Computed values

crystal; symmetry; case; expt.; theory; result
orthorhombic GeSb2O6; No. 62; no spin; -; DFT (r2SCAN); theoretical energy band gap 2.1 eV
FeAlSi; I4mm; (110) surface; -; DFT (r2SCAN); "r2SCAN-calculated oxygen adsorption energy ΔE_O -0.76 eV; r2SCAN-calculated nitrogen adsorption energy ΔE_N -0.22 eV; r2SCAN adsorption energy of N relative to that of O 0.537 eV"
La3Pd4Ge4; Immm; -; band gap 0 eV (a metal, no gap); DFT (r2SCAN); theoretical energy band gap 0.0 eV
orthorhombic Rb2MnAs2; No. 72; -; -; DFT (r2SCAN); bulk modulus K 20 GPa
tetragonal Ba3CoO5; No. 140; -; -; hybrid DFT (HSE06); theoretical energy band gap 2.2 eV
wurtzite InAs; -; -; InAs (wurtzite, P63mc): band gap 0.44 eV (nanostructure, 300 K, polarized photocurrent spectroscopy); G0W0 with spin-orbit coupling; theoretical energy band gap 0.3 eV
pyrochlore Lu2Sn2O7; -; -; -; DD-RSH-CAM with spin-orbit coupling; theoretical difference between the lowest direct and fundamental band gaps (E_dir − Eg) in DD-RSH-CAM 0.00 eV
TlI-type SnS; -; -; SnS (Pnma): electronic permittivity 19 (single crystal, along b, 300 K, oscillator fit to polarised far-infrared reflectivity); DFT (r2SCAN); r2SCAN high-frequency relative permittivity 16.59